Calculated properties

Calculations on Si4CGe3 (Amm2, No. 38) (+1.6% [010] uniaxial strain) with PET-OMat-S (machine-learned potential) yield an atomic volume of 18.7 Å^3/atom.

Calculations on PbGe3 (P3m1, No. 156) with PET-MAD-S 1.6 (machine-learned potential) yield an atomic volume of 27.6 Å^3/atom.

With rigid-ion Morse (force field), we obtain for cubic TiBaO3 (Pm-3m, No. 221) (-0.75% biaxial strain parallel to (110)) an atomic volume of 12.7 Å^3/atom. Experimentally, unstrained TiBaO3 (Pm-3m) has a volume of 13.14 Å³/atom (298 K, diffraction).

Calculations on Si4C (Cm, No. 8) (+0.5% biaxial strain parallel to (0001)) with GFN1-xTB (tight binding) yield an atomic volume of 17.5 Å^3/atom.